Simulation summary

1. ScIrZn2 (#139): r2SCAN meta-GGA unit cell dimension a 3.925 Å, lattice parameter c 7.859 Å, calculated density 10.09 g/cc, avg. NN distance r_NN 2.775 Å
2. TiNb2Mo2N5 (#156): r2SCAN meta-GGA unit cell dimension a 2.906 Å, lattice parameter c 14.10 Å, calculated density 7.982 g/cc, avg. NN distance r_NN 2.175 Å
3. chalcopyrite ZnSiAs2 (#122): r2SCAN meta-GGA unit cell dimension a 5.606 Å, lattice parameter c 10.93 Å, calculated density 4.706 g/cc, avg. NN distance r_NN 2.387 Å [experiment: a = 5.606, c = 10.886 Å (experimental value quoted from earlier work), density 4.7 g/cm³ (chalcopyrite)]
4. Ti3Cu4 (#139), biaxially strained by +1% in the (001) plane: r2SCAN meta-GGA unit cell dimension a 3.146 Å, lattice parameter c 19.59 Å, calculated density 6.816 g/cc, avg. NN distance r_NN 2.588 Å, shortest Ti–X distance (X in the first shell) 2.616 Å, longest Ti–neighbour distance in the first coordination sphere 3.146 Å [experiment: unstrained Ti3Cu4 (I4/mmm): a = 3.12, c = 19.94 Å (diffraction)]
5. TiNb5 (#65), P = 2.5 GPa: r2SCAN meta-GGA unit cell dimension a 4.620 Å, unit-cell parameter b 13.88 Å, lattice parameter c 3.289 Å, calculated density 8.067 g/cc, avg. NN distance r_NN 2.815 Å, shortest Ti–X distance (X in the first shell) 2.835 Å
6. CdBe4S2Se3 (#44), +1.5% uniaxial deformation along [010]: r2SCAN meta-GGA unit cell dimension a 3.655 Å, unit-cell parameter b 3.712 Å, lattice parameter c 26.70 Å, calculated density 4.121 g/cc, avg. NN distance r_NN 2.235 Å, shortest Cd–X distance (X in the first shell) 2.601 Å
7. SbN9 (#148): r2SCAN+D3(BJ) unit cell dimension a 7.173 Å, lattice parameter c 19.18 Å, calculated density 2.888 g/cc, avg. NN distance r_NN 1.261 Å, shortest Sb–X distance (X in the first shell) 2.153 Å, longest Sb–neighbour distance in the first coordination sphere 2.153 Å
8. cubic CsCdCl3 (Pm-3m): r2SCAN meta-GGA unit cell dimension a 5.264 Å, calculated density 4.003 g/cc, avg. NN distance r_NN 2.850 Å [experiment: a = 5.2 Å (diffraction); CsCdCl3 (P63/mmc): density 3.96 g/cm³ (single crystal, measured density)]